DFT results

| Compound | Space group | System | Theory | Remark | Highest zone-center phonon [cm⁻¹] | measured |
|---|---|---|---|---|---|---|
| BaMgAl | No. 139 | -2% uniaxial strain along [110] | DFT (PBEsol) | without LO-TO splitting | 296 | - |
| HfNi₅ | No. 65 | - | MACE-MPA-0 (machine-learned potential) | without LO-TO splitting | 224 | - |
| MoZr2N | Immm | - | DFT (PBEsol) | without LO-TO splitting | 723 | - |
| Cs₂H₂FCl₃ | No. 42 | - | DFT (PBEsol) | without LO-TO splitting | 2605 | - |
| NaInRuH₆ | No. 149 | - | r2SCAN meta-GGA | without LO-TO splitting | 1959 | - |
| BeHg₃S₂Te₂ | No. 160 | - | DFT (PBEsol) | without LO-TO splitting | 577 | - |
| NaH₂I | No. 11 | - | r²SCAN+D3(BJ) | without LO-TO splitting | 4374 | - |
| VF₂Cl₂ | No. 13 | at 4.5 GPa | rVV10 | without LO-TO splitting | 595 | - |
| InGaO3 | R3c | -0.75% biaxial strain in the (0001) plane | DFT (PBEsol) | without LO-TO splitting | 642 | - |
| CdMg3Te4 | Pmm2 | - | HSE06 hybrid DFT | without LO-TO splitting | 275 | - |
| tetragonal BaWO₄ | - | +3.6% shear strain between [110] and [001] | PBE0+SOC | without LO-TO splitting | 960 | unstrained BaWO4 (scheelite, tetragonal, I41/a): highest zone-centre phonon 924 cm⁻¹ (powder, Raman) |
| Zn₇S₅Te₂ | No. 160 | - | DFT (PBEsol) | without LO-TO splitting | 333 | - |
| Hf3GeO8 | P-43m | - | DFT (PBEsol) | without LO-TO splitting | 734 | - |
| In₃BP₂As₂ | No. 38 | - | DFT (PBEsol) | without LO-TO splitting | 537 | - |
| MgAuCuGa | F-43m | - | MACE-MPA-0 (machine-learned potential) | without LO-TO splitting | 246 | - |
| MgAl₂Se₄ | No. 227 | - | MACE-MPA-0 (machine-learned potential) | without LO-TO splitting | 358 | - |